HSEsol run on ordered In0.25Ga0.75N (space group #156) finished: computed widest DOS gap near the Fermi level EF = 1.861 eV, computed gap between the highest occupied and lowest unoccupied levels = 1.861 eV; vs measured: In0.25Ga0.75N (alloy, P63mc): band gap = 2.55 eV (film, 105 nm, 295 K, optical transmission)
PBEsol run on In2GeSiO7 (space group #8), neutral native indium interstitial (In_i), cell size N_atoms = 33 finished: computed widest DOS gap near the Fermi level EF = 1.248 eV, computed gap between the highest occupied and lowest unoccupied levels = 0.000 eV
PBE run on MnSiO4 (space group #65), substitutional iron on the manganese site (Fe_Mn), substitution level 1/6 finished: computed widest DOS gap near the Fermi level EF = 0.228 eV, computed gap between the highest occupied and lowest unoccupied levels = 0.228 eV
HSE06@PBE run on AlBN2 (space group #115), substitutional carbon on the nitrogen site (C_N), substitution level 1/16 (remark: doubtful) finished: computed widest DOS gap near the Fermi level EF = 1.815 eV
PBEsol run on ThO2 (space group #139), substitutional fluorine on the oxygen site (F_O), -2% biaxial strain in the (001) plane, 1/16 doping finished: computed widest DOS gap near the Fermi level EF = 4.142 eV, computed gap between the highest occupied and lowest unoccupied levels = 0.000 eV; vs measured: undoped ThO2 (Fm-3m): band gap = 5.75 eV
WC run on InGa2P3 (space group #156), neutral oxygen in an interstitial position (O_i), cell size N_atoms = 24 finished: computed widest DOS gap near the Fermi level EF = 0.890 eV, computed gap between the highest occupied and lowest unoccupied levels = 0.890 eV
HSE06 run on CdCl2 (space group #166), neutral chlorine vacancy (V_Cl), cell size N_atoms = 48 finished: computed widest DOS gap near the Fermi level EF = 2.917 eV, computed gap between the highest occupied and lowest unoccupied levels = 1.035 eV, net spin magnetization integrated over the cell = 1 μ_B, maximum site-projected spin moment = 0.071 μ_B; vs measured: undoped CdCl2 (R-3m): band gap = 6.4 eV (single crystal, near-normal-incidence reflectance)
PBE0 run on Ba2ZrTiO6 (space group #99), substitutional nitrogen on the oxygen site (N_O) (next to 1 Ti and 1 Zr), 16.7% N doping (remark: doubtful) finished: computed widest DOS gap near the Fermi level EF = 1.917 eV; vs measured: undoped Ba2ZrTiO6 (alloy, Pm-3m): band gap = 3.3 eV (diffuse reflectance)
HSE06@PBE run on K5NaSb2O8 (space group P2), N substituting for O (site 2 of 4), 12.5% N (remark: doubtful) finished: computed widest DOS gap near the Fermi level EF = 2.661 eV
PBEsol run on ordered Sn0.75Si0.25O2 (space group #65) finished: computed widest DOS gap near the Fermi level EF = 0.635 eV, computed gap between the highest occupied and lowest unoccupied levels = 0.635 eV
PBE+D3(BJ) run on Cs2SnBr3I3 (space group #42), substitutional sulfur on the iodine site (S_I) (site 2 of 2), 8.33% S doping finished: computed widest DOS gap near the Fermi level EF = 0.629 eV, computed gap between the highest occupied and lowest unoccupied levels = 0.000 eV; vs measured: undoped Cs2SnBr3I3 (cubic, Fm-3m): band gap = 1.43 eV
r2SCANh run on ordered MoS1.25Se0.75 (space group #156), substitutional antimony on the sulfur site (Sb_S) (site 5 of 5), substitution level 1/15 (remark: doubtful: the moment doesn't fit the electron count, so bands are partly filled on this k-mesh) finished: computed widest DOS gap near the Fermi level EF = 0.505 eV, computed gap between the highest occupied and lowest unoccupied levels = 0.000 eV, net spin magnetization integrated over the cell = 0.778 μ_B, maximum site-projected spin moment = 0.111 μ_B
PBE run on ordered Mg0.4Cd0.6Te (space group #1), substitutional chlorine on the tellurium site (Cl_Te) (site 5 of 5), substitution level 1/15 (remark: doubtful: the moment doesn't fit the electron count, so bands are partly filled on this k-mesh) finished: computed widest DOS gap near the Fermi level EF = 0.857 eV, computed gap between the highest occupied and lowest unoccupied levels = 0.000 eV; vs measured: Mg0.4Cd0.6Te (alloy, F-43m): band gap = 2.35 eV (film, 5 K)
PBEsol0 run on MgV2O6 (space group #12), substitutional nitrogen on the oxygen site (N_O) (3-fold site), 16.7% N doping (remark: doubtful) finished: computed widest DOS gap near the Fermi level EF = 3.178 eV
B3LYP run on TlInN2 (space group #156) finished: computed widest DOS gap near the Fermi level EF = 0.654 eV, computed gap between the highest occupied and lowest unoccupied levels = 0.654 eV
B3LYP run on HfVO4 (space group #31) finished: computed widest DOS gap near the Fermi level EF = 3.027 eV, computed gap between the highest occupied and lowest unoccupied levels = 3.027 eV, maximum site-projected spin moment = 1.020 μ_B
mBJ run on rhombohedral GeTe finished: computed widest DOS gap near the Fermi level EF = 0.689 eV, computed gap between the highest occupied and lowest unoccupied levels = 0.689 eV; vs measured: optical gap = 0.5 eV
HSE06@PBE run on KAuF4 (space group #140), substitutional oxygen on the fluorine site (O_F), substitution level 1/16 (remark: doubtful) finished: computed widest DOS gap near the Fermi level EF = 2.888 eV
PBEsol run on ZnCdSn2O6 (space group #146), substitutional gallium on the tin site (Ga_Sn) (site 2 of 2), substitution level 1/8 finished: computed widest DOS gap near the Fermi level EF = 1.345 eV, computed gap between the highest occupied and lowest unoccupied levels = 0.000 eV
PBEsol0 run on GaAlO3 (space group #155), substitutional fluorine on the oxygen site (F_O) (site 2 of 2), 16.7% F doping finished: computed widest DOS gap near the Fermi level EF = 2.329 eV, computed gap between the highest occupied and lowest unoccupied levels = 0.000 eV, net spin magnetization integrated over the cell = 0.921 μ_B, maximum site-projected spin moment = 0.420 μ_B; vs measured: GaAlO3 (alloy, R-3c): band gap = 6.45 eV (film, XPS energy-loss onset)
PBE0 run on zinc-blende ScN (space group F-43m) finished: computed widest DOS gap near the Fermi level EF = 4.369 eV, computed gap between the highest occupied and lowest unoccupied levels = 4.369 eV; vs measured: ScN (rock salt, Fm-3m): band gap = 1.2 eV (ARPES)
HSE03 run on Bi3SbTe6, neutral tellurium vacancy (V_Te) (site 5 of 6) in a sheet, cell size N_atoms = 20 finished: computed widest DOS gap near the Fermi level EF = 0.591 eV, computed gap between the highest occupied and lowest unoccupied levels = 0.591 eV
HSE06+D3(BJ) run on K4Br3Cl (space group Pm-3m) finished: computed widest DOS gap near the Fermi level EF = 5.690 eV, computed gap between the highest occupied and lowest unoccupied levels = 5.690 eV
r2SCAN run on RbLuS2 (space group R-3m) finished: computed widest DOS gap near the Fermi level EF = 2.679 eV, computed gap between the highest occupied and lowest unoccupied levels = 2.679 eV; vs measured: RbLuS2 (R-3m): band gap = 4.0 eV (doped, band edge in photoluminescence excitation)